Crystal	Space group	Case	Theory	Remark	Result	lab value
Ba2CuZnSn2	P-6m2	-	r2SCAN	-	unit cell dimension a 4.597 Å; lattice constant c 10.18 Å; ρ_calc 5.713 g/cc; mean nearest-neighbour distance 2.978 Å	-
HfSeTe	P3m1	uniaxially strained by +2.4% along [11-20]	r²SCAN+D3(BJ)	-	unit cell dimension a 3.866 Å; lattice constant c 19.46 Å; ρ_calc 7.515 g/cc; mean nearest-neighbour distance 2.757 Å; shortest Te–neighbor distance in the first coordination shell 2.855 Å; longest Te–X distance (X = first-shell neighbor) 2.895 Å	-
MgPb2I6	C2/m	uniaxially strained by +1.5% along [010]	r²SCAN+D3(BJ)	-	unit cell dimension a 16.11 Å; length of lattice vector b 4.469 Å; lattice constant c 10.53 Å; ρ_calc 5.415 g/cc; mean nearest-neighbour distance 3.066 Å; shortest Mg–neighbor distance in the first coordination shell 2.917 Å	-
MgSm2Y	P4mm	-	PBEsol	-	unit cell dimension a 3.696 Å; lattice constant c 8.980 Å; ρ_calc 5.602 g/cc; mean nearest-neighbour distance 3.352 Å	-
BaB2SiSe6	P1	-	HSE06	-	unit cell dimension a 6.130 Å; length of lattice vector b 6.243 Å; lattice constant c 6.328 Å; ρ_calc 4.822 g/cc; mean nearest-neighbour distance 2.222 Å	-
Ti3Co4Zn	R-3m	-	r2SCAN	-	unit cell dimension a 4.151 Å; lattice constant c 20.40 Å; ρ_calc 7.278 g/cc; mean nearest-neighbour distance 2.504 Å	-
K2AuCuS2	C2/m	-	r2SCAN	-	unit cell dimension a 14.31 Å; length of lattice vector b 4.697 Å; lattice constant c 5.163 Å; ρ_calc 3.855 g/cc; mean nearest-neighbour distance 2.521 Å; conventional unit-cell parameter β 91.13 deg	-
Ba3Lu2O7	I4/mmm	under 3 GPa pressure	r2SCAN	-	unit cell dimension a 4.241 Å; lattice constant c 21.67 Å; ρ_calc 7.447 g/cc; mean nearest-neighbour distance 2.270 Å; shortest Ba–neighbor distance in the first coordination shell 2.548 Å; longest Ba–X distance (X = first-shell neighbor) 3.012 Å	-
dinickel boride	I4/mcm	-1% biaxial strain parallel to (001)	r2SCAN	-	unit cell dimension a 4.878 Å; lattice constant c 4.253 Å; ρ_calc 8.413 g/cc; mean nearest-neighbour distance 2.100 Å; shortest B–neighbor distance in the first coordination shell 2.100 Å; longest B–X distance (X = first-shell neighbor) 2.127 Å	unstrained Ni2B (CuAl2 type (C16), I4/mcm): a = 4.99, c = 4.245 Å (X-ray diffraction); unstrained Ni2B (CuAl2 type, I4/mcm): density 7.9 g/cm³
iron tetrafluoride	Cmmm	-	r²SCAN+rVV10	not the ground state; doubtful: two programs disagree under rVV10	unit cell dimension a 6.073 Å; length of lattice vector b 6.602 Å	-
SiSbTe3	R-3	-	r²SCAN+D3(BJ)	-	unit cell dimension a 7.199 Å; lattice constant c 21.63 Å; ρ_calc 5.465 g/cc; mean nearest-neighbour distance 2.592 Å; mean Te NN distance 2.521 Å	a = 7.167, c = 21.186 Å (single crystal, 293 K, single-crystal X-ray diffraction)
ordered Ga0.25Al0.75N	Amm2	-1.5% biaxial strain parallel to (001)	r2SCAN	-	unit cell dimension a 3.067 Å; length of lattice vector b 6.134 Å; lattice constant c 8.935 Å; ρ_calc 4.085 g/cc; mean nearest-neighbour distance 1.885 Å; shortest Ga–neighbor distance in the first coordination shell 1.928 Å	-